Computed values

According to DFT-PBEsol, the point defect Sb$_{\mathrm{Si}}$ (next to 6 Ni and 3 Pd) in PdNiSi (P31m) (1 in every 9 substituted) has a substitution energy of 2.00 eV.
According to r2SCAN+rVV10, S substituting for Se (site 2 of 3) in nevskite (BiSe) (P-3m1) (4.17% S) has a calculated gap between filled and empty levels of 0.000 eV.
According to HSE06@PBE, rhombohedral Ca$_{3}$SiO$_{5}$ (R3m) has a calculated widest gap near the Fermi level of 4.796 eV and a calculated gap between filled and empty levels of 4.796 eV.
According to HSE06@PBE, the HfSiC$_{2}$(11-20) surface (P3m1) (t$_{film}$ = 8.3 Å) has an ionization potential of 4.42 eV.
At the DFT (LDA) level, the point defect Bi$_{\mathrm{Ta}}$ in TaWS$_{2}$Se$_{2}$ (P-6m2) (25% Bi doping) (remark: doubtful: the average over energy may be far from the value at the Fermi level itself, and can even change the other way) shows a density of states within about 0.4 eV of the Fermi level of 0.321 states/eV per atom.
At the DFT-PBEsol level, the Ga$_{3}$AlP$_{2}$As$_{2}$(010) surface (Cm) (t$_{film}$ = 7.9 Å) shows an electron affinity of 4.20 eV.
According to DFT-HSE06, TiSnO$_{4}$ (Cmmm) has a calculated band gap of 3.40 eV.
In experiments on Cd0.5Zn0.5S0.5Se0.5 (wurtzite, P63mc), the band gap is 2.45 eV (film, 300 K, optical transmission). According to HSEsol, the point defect Zn$_{\mathrm{Cd}}$[0] in CdZnSSe (R3m) (28-atom host supercell) has a calculated widest gap near the Fermi level of 2.259 eV and a calculated gap between filled and empty levels of 2.259 eV.